| Formula | Space group | System | Functional | Calculated band gap [eV] | lab value |
|---|---|---|---|---|---|
| 1T-tin diselenide | P3̄m1 | - | rSCAN | 0.60 | band gap = 1.23 eV (piezoreflectance and absorption) |
| boron nitride (BN) | F4̄3m | under 1.5 GPa pressure | HSE06@PBE | 5.87 | BN (zincblende, F-43m) at ambient pressure: band gap = 6.4 eV (300 K, indirect) |
| barium indium niobate (Ba₂InNbO₆) | P4/mmm | +3% biaxial (001) strain at constant perpendicular cell length | PBE+rVV10L | 0.40 | - |
| Al₈Cu₃Pt | C222 | (100) biaxial strain, ε = -1% | RPBE | 0.00 | - |
| Ruddlesden-Popper strontium orthostannate | I4/mmm | +1.5% biaxial (001) strain at constant perpendicular cell length | HSE06@PBE | 3.89 | unstrained Sr2SnO4 (Cmce): optical gap = 4.6 eV (roughly, at an unstated temperature, by optical absorption) |
| Al₁₀Ba₁₀BiIn | Pmm2 | (001) biaxial strain, ε = +1.6% | DFT-r2SCAN | 0.00 | - |
| Al₃GaIn₂N₆ | Cm | uniaxial [100] strain of -1.2% | PBE+D3(BJ) | 1.70 | - |
| Cd4Se3Te | P3m1 | +2.4% biaxial strain in the (0001) plane | DFT-HSE06 | 0.99 | - |